At the DFT (LDA) level, VSnS4 (P2/m) shows a theoretical band gap of 0.00 eV.
According to DFT-HSE06, a nanosheet of CrOBr has a theoretical band gap of 2.98 eV.
According to DFT-PBE, ordered Zr0.5Ti0.5Se2 (#119) (+3% uniaxial strain parallel to [100]) has a theoretical band gap of 0.00 eV.
Experimentally, unstrained Cd0.5Zn0.5Se (alloy, F-43m) has a band gap of 2.1 eV (experimental value quoted from Adachi's 2009 compilation). At the HSE06@PBE level, ordered Cd0.5Zn0.5Se (#160) (+1.5% isotropic strain within the (0001) plane) shows a theoretical band gap of 1.57 eV.
According to DFT-PBEsol, TiTaNb5N7 (I4mm) has a theoretical band gap of 0.00 eV.
At the DFT-PBE level, daubréelite (Cr2FeS4) (at p = 4 GPa) shows a theoretical band gap of 0.00 eV.
According to DFT-HSE06, NbTl3Se4 (#217) has a theoretical band gap of 2.87 eV.
At the rSCAN level, CdSnO2 (P4mm) (at 1 GPa) shows a theoretical band gap of 0.53 eV.
According to HSE06@PBE, AlIn2P3 (#156) (with the lattice vectors of In2AlAs3) has a theoretical band gap of 1.27 eV.
At the DFT-PBEsol level, Ta5HfN6 (#187) shows a theoretical band gap of 0.00 eV.
At the DFT-HSE06 level, ordered In0.5Ga0.25Al0.25As (#25) shows a theoretical band gap of 0.83 eV.
As measured, CdS (F-43m) has a band gap of 2.42 eV (sphalerite, 298 K). At the HSE06@PBE level, zinc-blende CdS shows a theoretical band gap of 1.90 eV.
In experiments on Si0.8Ge0.2 (alloy, amorphous), the optical gap is 1.62 eV (film, hydrogenated (a-Si1-xGex:H), glow discharge). According to DFT-HSE06, GeSi4 (R3m) has a theoretical band gap of 1.11 eV.
At the revTPSS level, Y2CdSe4 (P3m1) (at 0.5 GPa) shows a theoretical band gap of 0.62 eV.
According to DFT-HSE06, ordered Ge0.5Si0.5O2 (#65) has a theoretical band gap of 5.12 eV.
At the DFT-PBEsol level, Ge2NPO (#9) (+1.2% isotropic strain within the (001) plane) shows a theoretical band gap of 2.16 eV.
Measurements on TiMgO3 (geikielite, R-3) find a band gap of 3.7 eV. According to DFT-PBE, TiMgO3 (#167) has a theoretical band gap of 2.45 eV.
According to DFT-PBE, PbCsClI2 (#47) has a theoretical band gap of 2.40 eV.
According to PBE+D3(BJ), VOF3 (Pnc2) (+1.5% biaxial strain in the (100) plane, other dimensions held) has a theoretical band gap of 2.18 eV.
At the PBE+D3(BJ) level, ordered Mg0.25Cd0.5Hg0.25Te (#6) (-2.25% uniaxial strain parallel to [010]) shows a theoretical band gap of 0.77 eV.
At the DFT-r2SCAN level, MoTi3CN3 (#38) (-1% isotropic strain within the (001) plane) shows a theoretical band gap of 0.00 eV.
Measurements on ScN (Fm-3m) at ambient pressure find a band gap of 0.9 eV. According to revPBE, ScN (#194) (at p = 10 GPa) has a theoretical band gap of 0.45 eV.
At the DFT (LDA) level, a nanosheet of BiSbTe3 shows a theoretical band gap of 0.72 eV.
As measured, ZnS2 (Pa-3) has a band gap of 2.7 eV. At the HSE06@PBE level, ZnS2 (#205) shows a theoretical band gap of 2.47 eV.